First-principles data

Calculations on W2FeB2 [Immm] with r²SCAN yield a mass per unit volume of 14.32 g/cm³, a formation energy ΔE_cp relative to the most competing phases of 17 meV/atom, a cohesive energy per atom of 6.96 eV per atom and a DOS at the Fermi level of 0.38 per eV per atom.
Calculations on KSiAsTe [P2_1/c, monoclinic] with r²SCAN yield a formation enthalpy of -0.53 eV per atom.
Calculations on Co2ScAs [Fm-3m, cubic] with r²SCAN yield a mass per unit volume of 7.54 g/cm³, a formation energy ΔE_cp relative to the most competing phases of 397 meV/atom, a cohesive energy per atom of 4.49 eV per atom and a DOS at the Fermi level of 0.13 per eV per atom.
Calculations on MgSi4O9 [P-1] with HSE yield a mean atomic volume of 15.6 Å^3/atom.
With r²SCAN, we obtain for the V3Sc2Ag3O12 (211) surface [Ia-3d, cubic] (remark: may be polar) an E_surf of 1.17 J m⁻².
With HSE, we obtain for MgIn2TiB4O12 [R-3, rhombohedral] a mean atomic volume of 9.8 Å^3/atom.
Calculations on CuBSe2 [P2_1/c, monoclinic] with HSE06+D3 yield a magnetic moment per atom of 0.00 Bohr magnetons per atom.
With r2SCAN+rVV10, we obtain for 1T-titanium diselenide a mean atomic volume of 22.1 Å^3/atom. Experiment gives it a volume of 21.80 Å³/atom (diffraction).
With r2SCAN+rVV10, we obtain for Ca2SrGeSe2S2 [Cm, monoclinic] a magnetic moment per atom of 0.00 Bohr magnetons per atom.
Calculations on Cu3Au-type PtNi3 with r²SCAN yield a largest site-resolved magnetic moment of 0.91 Bohr magnetons, a magnetization of 0.70 T, a magnitude of the spin polarization at the Fermi level of 76 % and an energy of the lowest non-ferromagnetic order relative to the ferromagnetic state of 83 meV per magnetic atom. In the lab, it shows a saturation moment per atom of 0.415 μB (Cu3Au type, 0 K, ordered state).
Calculations on La2IrTa3O12 [P-1] with r2SCANh yield a magnetic moment per atom of 0.00 Bohr magnetons per atom.
With r²SCAN, we obtain for PdAg2K2Te3 [P-4m2, tetragonal] a magnetic moment per atom of 0.00 Bohr magnetons per atom.
Calculations on LaK2Sb4O12Cl [R-3, rhombohedral] with r2SCAN+rVV10 yield a formation enthalpy of -2.03 eV per atom.
With r²SCAN, we obtain for the antiperovskite manganese nickel nitride (210) surface an E_surf of 1.68 J m⁻².
Calculations on Ta2O5 [C2/m] with HSE yield a calculated minimum direct band gap of 4.63 eV. When Ta2O5 (Amm2) is measured, the band gap is 4.0 eV (powder, diffuse reflectance).
With DD-r2SCANH with spin-orbit coupling, we obtain for potassium plumbite [P-1, triclinic] a calculated energy band gap of 3.80 eV.
With r²SCAN, we obtain for SrBe2As2 [I4/mmm] a mass per unit volume of 4.58 g/cm³, a formation energy ΔE_cp relative to the most competing phases of -90 meV/atom and a cohesive energy per atom of 3.77 eV per atom.
Calculations on V2TaCs4PN8 [I-42d, tetragonal] with the study of doping limits (r2SCAN+rVV10, against HSE06's band edges) yield an n-type doping limit (E_CBM − E_F) of -0.53 eV.
Calculations on CuK2SiO4 [Pca2_1, orthorhombic] with r²SCAN yield a mass per unit volume of 3.44 g/cm³, a formation energy ΔE_cp relative to the most competing phases of 66 meV/atom and a cohesive energy per atom of 4.73 eV per atom.
Calculations on the Zn2Au3Y (0001) surface [P-3m1, trigonal] with BEEF-vdW, on RPBE's structures yield a H adsorption energy (BEEF-vdW) of 0.37 eV, a ΔE_CO* (BEEF-vdW) of -0.27 eV and a ΔΔE_ads(H − CO) from DFT with BEEF-vdW of 0.65 eV.
Calculations on Ga2Be3Si6O18 [C222, orthorhombic] with HSE yield a calculated energy band gap of 6.31 eV.
Calculations on a neutral N vacancy in PdTi39N40 [I4] with r²SCAN yield a vacancy-induced change in total magnetic moment of 0.00 Bohr magnetons.
Calculations on Ga3Fe3Mn2 [Pmmm, orthorhombic] with r²SCAN yield a mean energy for a set of vacant lattice sites of 0.54 eV.
With r2SCANh, we obtain for Mn7Y7CeCaO24 [P1, triclinic] a largest site-resolved magnetic moment of 3.35 Bohr magnetons and a magnetization of 0.71 T.
Calculations on Ag2CsAsSeS3 [P1, triclinic] with r2SCAN+rVV10 yield a calculated energy band gap of 1.42 eV.
With r²SCAN, we obtain for the Co2MnB (021) surface [Pnma, orthorhombic] an E_surf of 2.71 J m⁻².
Calculations on Ti9N7 [C2/m, monoclinic] with r²SCAN yield a modulus of elasticity in tension of 349 GPa.
With r2SCAN+U+rVV10, we obtain for Re2Mo2O13 [Cmc2_1, orthorhombic] a magnetic moment per atom of 0.00 Bohr magnetons per atom.
Calculations on Cs8Zn8Mo12O49 [P1, triclinic] with r²SCAN yield a mass per unit volume of 4.55 g/cm³, a formation energy ΔE_cp relative to the most competing phases of 14 meV/atom and a cohesive energy per atom of 4.98 eV per atom.
Calculations on FeZrP [P-62m, hexagonal] (ISPIN = 1) with r²SCAN yield a formation enthalpy of -0.89 eV per atom.
With r²SCAN, we obtain for L12 FePt3 [Pm-3m] a mass per unit volume of 18.17 g/cm³, a formation energy ΔE_cp relative to the most competing phases of -31 meV/atom, a cohesive energy per atom of 5.71 eV per atom and a DOS at the Fermi level of 0.73 per eV per atom. In the lab, it shows a density of 18.42 g/cm³ (isoferroplatinum, calculated from X-ray cell).
With r²SCAN, we obtain for Al2Ru2CoTi [P3m1, trigonal] a mass per unit volume of 7.67 g/cm³, a formation energy ΔE_cp relative to the most competing phases of 7 meV/atom, a cohesive energy per atom of 5.60 eV per atom and a DOS at the Fermi level of 0.36 per eV per atom.